First-principles data

Crystal, Space group, System, Theory, Result, measured
Ti4N4SO, Cm, +1.5% shear strain between [100] and [010], PBE, mean nearest-neighbour distance 1.921 Å; shortest bond length from N to its first coordination sphere 1.904 Å; longest N–X distance (X = first-shell neighbor) 1.938 Å, -
calcium hydride chloride (CaHCl), P4/nmm, on the lattice of SrHCl, GW (G0W0 from LDA), theoretical smallest valence-to-conduction band gap at the same k-point 5.841 eV, -
Ti2VMoN2, Imm2, +2% uniaxial strain along [010], PET-OMat-S (machine-learned potential), average volume per atom 12.1 Å³/atom, -
ScGaN2, R-3m, on the lattice of ScAlN2, PBEsol, lowest zone-centre optic mode frequency (negative when imaginary) 157.3 cm⁻¹; direction-averaged optical dielectric constant 8.747, -
CsPb2Cl5, I4/mcm, -, LDA, average volume per atom 27.5 Å³/atom, "volume = 30.19 Å³/atom (223 K, diffraction)"
chalcopyrite zinc tin antimonide, -, -, r²SCAN+rVV10, theoretical band-gap energy 0.00 eV, band gap = 0.4 eV (chalcopyrite)
zinc-blende gallium phosphide, F-43m, +0.8% biaxial strain in the (001) plane, GFN1-xTB (tight binding), E_strain 0.925 meV/atom; average in-plane stress (tensile positive) 0.821 GPa, -
PbAl2ZrO6, I-42m, -, mBJ, effective mass of electrons 1.15 m_e, -